DFT results

At the r2SCAN level, Mo₆Ga₃₁ (No. 2) shows a volume per atom of 17 Å3/atom. At the r2SCAN+rVV10 level, C8H12ClNO2 (Cc) shows a volume per atom of 9 Å3/atom. Measurements on it find a volume of 10.14 Å³/atom (293 K, diffraction). At the r2SCAN level, LaAg₃Au (No. 107) shows a volume per atom of 22 Å3/atom. According to r2SCAN+rVV10, C₅H₁₂O₄ (No. 82) has a volume per atom of 7 Å3/atom. In the lab, it shows a volume of 7.49 Å³/atom (15 K, diffraction). At the r2SCAN level, Cr₂MnSi (No. 71) shows a volume per atom of 11 Å3/atom. According to r2SCAN, La₅Fe₃In₂ (No. 199) has a volume per atom of 27 Å3/atom. At the r2SCAN level, CsK₂Ho(PO₄)₂ (No. 164) shows a volume per atom of 16 Å3/atom. Measurements on CsK2Ho(PO4)2 (P-3m1) find a volume of 16.04 Å³/atom (293 K, diffraction). According to r2SCAN+rVV10, La₄AsS₃ (No. 139) has a volume per atom of 26 Å3/atom.